DFT results

formula	space group	case	method	result	experiment
C12H12CuN2O7S	P-1	-	r2SCAN+rVV10	hole mass (along b) 1.7 m_e	-
Ge₂SeS	P2₁/m	-	r2SCAN meta-GGA	r2SCAN gap without the coupling 1.23 eV	Ge2SeS (alloy, Pnma): band gap = 1.38 eV (polarised absorption and photoreflectance)
YZr₂Zn₆	P6/mmm	-	r2SCAN meta-GGA	field gradient Vzz (Y) -2.99 ×10²¹ V/m²; field gradient's asymmetry (Y) 0.00; field gradient Vzz (Zr) -10.9 ×10²¹ V/m²; field gradient's asymmetry (Zr) 0.00; quadrupole coupling size (Zr) 46.5 MHz; highest NQR line (Zr) 14.0 MHz	-
BaCuAg	I4̄m2	-	r2SCAN meta-GGA	absorption of a small sphere in water (400 to 700 nm) 32 μm²/μm³; absorption of a small sphere in water (700 to 1350 nm) 5.7 μm²/μm³	-
Y₆SbSe₅	C2/m	-	r2SCAN+rVV10	states at the Fermi level per eV per atom of its element (Y 4d) 0.72; states at the Fermi level per eV per atom of its element (Sb 5s) 0.004; states at the Fermi level per eV per atom of its element (Sb 5p) 0.13; states at the Fermi level per eV per atom of its element (Se 4p) 0.066	-
Ca₂Rh₃P₃	Immm	-	r2SCAN meta-GGA	interband ε2 (0.5 eV) 51; interband ε2 (0.75 eV) 42; interband ε2 (1 eV) 35; interband ε2 (1.25 eV) 29; interband ε2 (1.5 eV) 23; interband ε2 (2 eV) 16	-
Ca₄RhZn	C2/c	-	r2SCAN meta-GGA	unscreened plasma energy of free electrons 2.76 eV; least unscreened plasma energy over polarisations 2.34 eV; lowest plasmon 9.61 eV; plasmonic quality −ε1/ε2 at 633 nm 0.88; sunlight absorbed by an opaque piece 35 %; daylight through a 10 nm film 44 %	-
HfO₂	Pbcn	-	r2SCAN meta-GGA	mean Bader basin volume (Hf) 10.0 Å³; mean Bader basin volume (O) 13.4 Å³	-
Cu₂InAlSe₄	I4̄	-	r2SCAN meta-GGA	bulk modulus 66 GPa	-
Mg₂RhTe	Cmcm	-	r2SCAN meta-GGA	electrons per atom (filled shells, Rh 4d) 8.8; band centre from the Fermi level (filled shells, Rh 4d) -2.65 eV; electrons per atom (filled shells, Te 5s) 1.8; band centre from the Fermi level (filled shells, Te 5s) -12.68 eV; electrons per atom (filled shells, Te 5p) 4.9; band centre from the Fermi level (filled shells, Te 5p) -4.37 eV	-
VCr₂Ir₃	Cmmm	-	r2SCAN + spin-orbit coupling	orbital moments (spins along b, Cr) 0.047 μB; orbital moments (spins along a, Cr) 0.048 μB	-
Mg₂Ru₅AlB₂	P4/mbm	Ru-99 Mossbauer data	r2SCAN meta-GGA	mean isomer shift against Ru metal -0.29 mm/s	-